formula  symmetry  case  functional  remark  result  lab value
MoSSe  -  Se-site Sb in a sheet, site fraction 1/12  HSE06  -  theoretical maximum gap around the Fermi energy 1.141 eV; theoretical energy separation between the highest filled and lowest empty states 0.669 eV; net spin magnetisation per cell 1 μB; largest local magnetic moment (spin contribution) 0.269 μB  -
In4GaP4As  I-4m2  P-site S (next to 4 In), site fraction 1/12  HSE06  -  theoretical maximum gap around the Fermi energy 1.031 eV; theoretical energy separation between the highest filled and lowest empty states 0.000 eV  -
In4Ga4SSe7  P1  -  HSE06+D3(BJ)  -  theoretical maximum gap around the Fermi energy 1.428 eV; theoretical energy separation between the highest filled and lowest empty states 1.428 eV  -
Ba2In2O5  C2/c  Zn substituting for In, 1 in 8  DD-RSH-CAM  doubtful  theoretical maximum gap around the Fermi energy 2.915 eV  Ba2In2O5 (Ima2): optical gap = 2.94 eV (at an unstated temperature, by diffuse reflectance spectroscopy, on a polycrystal)
Ga2O3  P63/mmc  -  HSEsol  -  theoretical maximum gap around the Fermi energy 3.835 eV; theoretical energy separation between the highest filled and lowest empty states 3.835 eV  Ga2O3 (monoclinic beta, C2/m): band gap = 4.56 eV (ceramic, UV-vis absorption)
Mg2InAl3O8  C2/m  neutral Mg vacancy, cell size N_atoms = 28  PBEsol  -  theoretical maximum gap around the Fermi energy 2.979 eV; theoretical energy separation between the highest filled and lowest empty states 0.000 eV  -
calcium pyroniobate  Fd-3m  Nb-site Cu, site fraction 1/8  PBEsol  doubtful: the moment doesn't fit the electron count, so bands are partly filled on this k-mesh  theoretical maximum gap around the Fermi energy 2.186 eV; theoretical energy separation between the highest filled and lowest empty states 0.000 eV  undoped Ca2Nb2O7 (phase not stated): band gap = 4.3 eV (powder)
CdZn5O6  Cm  neutral O vacancy (site 6 of 6), cell size N_atoms = 24  PBEsol+D3(BJ)  -  theoretical maximum gap around the Fermi energy 0.866 eV; theoretical energy separation between the highest filled and lowest empty states 0.866 eV  -
wurtzite zinc selenide  -  Zn-site Fe, 12.5% Fe doping  HISS  -  theoretical maximum gap around the Fermi energy 2.804 eV; theoretical energy separation between the highest filled and lowest empty states 2.804 eV; net spin magnetisation per cell 4 μB; largest local magnetic moment (spin contribution) 3.638 μB  undoped ZnSe (wurtzite, P63mc): band gap = 2.8 eV
Ag3VS3Se  R3m  -  HSE06  -  theoretical maximum gap around the Fermi energy 1.669 eV; theoretical energy separation between the highest filled and lowest empty states 1.669 eV  -
InHS  P-1  -  HSE06+D3(BJ)  -  theoretical maximum gap around the Fermi energy 2.230 eV; theoretical energy separation between the highest filled and lowest empty states 2.230 eV  -
Ag2HgSiSe2Te2  C2  -  HSE06  -  theoretical maximum gap around the Fermi energy 0.867 eV; theoretical energy separation between the highest filled and lowest empty states 0.867 eV  -
K2CdGeO4  I-4  Ge-site Ga, site fraction 1/4  DD-RSH-CAM  -  theoretical maximum gap around the Fermi energy 3.326 eV; theoretical energy separation between the highest filled and lowest empty states 1.979 eV; net spin magnetisation per cell 1 μB; largest local magnetic moment (spin contribution) 0.256 μB  -
chalcopyrite zinc germanium phosphide  -  P-site Br, site fraction 1/16  HSE06  doubtful  theoretical maximum gap around the Fermi energy 0.706 eV  undoped ZnGeP2 (I-42d): band gap = 2.0 eV (single crystal, absorption edge and electroreflectance)
SnGe2Si3N8  R3m  Ge-site Pb (4-fold site), site fraction 1/4  DD-RSH-CAM  -  theoretical maximum gap around the Fermi energy 3.342 eV; theoretical energy separation between the highest filled and lowest empty states 3.342 eV  -
ordered Cd0.75Zn0.25S  Cc  neutral H interstitial defect, cell size N_atoms = 32  LDA  -  theoretical maximum gap around the Fermi energy 0.901 eV; theoretical energy separation between the highest filled and lowest empty states 0.000 eV  -
HgZn3S3Te  Cm  Hg-site Li, site fraction 1/4  r2SCAN  doubtful  theoretical maximum gap around the Fermi energy 0.436 eV  -
lanthanum(III) tungstate  C2/c  -  r2SCAN  -  theoretical maximum gap around the Fermi energy 4.274 eV; theoretical energy separation between the highest filled and lowest empty states 4.274 eV  -
Cu2Ga2SeTe3  C2  Ga-site Pb, site fraction 1/8  HSE06  -  theoretical maximum gap around the Fermi energy 0.343 eV; theoretical energy separation between the highest filled and lowest empty states 0.000 eV  -
bismuth phosphate  Cmcm  O-site Se (site 2 of 2), 3.12% Se doping  HSE06  -  theoretical maximum gap around the Fermi energy 4.510 eV; theoretical energy separation between the highest filled and lowest empty states 4.510 eV  undoped BiPO4 (phase not stated): band gap = 3.7 eV
Mo3VTe8  P-6m2  -  B3LYP  -  theoretical maximum gap around the Fermi energy 0.973 eV; theoretical energy separation between the highest filled and lowest empty states 0.973 eV; largest local magnetic moment (spin contribution) 1.362 μB  -
SbN2F5  Immm  N-site C, site fraction 1/8  rVV10  -  theoretical maximum gap around the Fermi energy 1.530 eV; theoretical energy separation between the highest filled and lowest empty states 1.530 eV  -
silicon disulfide  P21/c  -  B1WC  -  theoretical maximum gap around the Fermi energy 4.080 eV; theoretical energy separation between the highest filled and lowest empty states 4.080 eV  -
CsYIn2Br6  R3  Br-site Cl (site 1 of 2), site fraction 1/18  DD-r2SCANH  -  theoretical maximum gap around the Fermi energy 4.612 eV; theoretical energy separation between the highest filled and lowest empty states 4.612 eV  -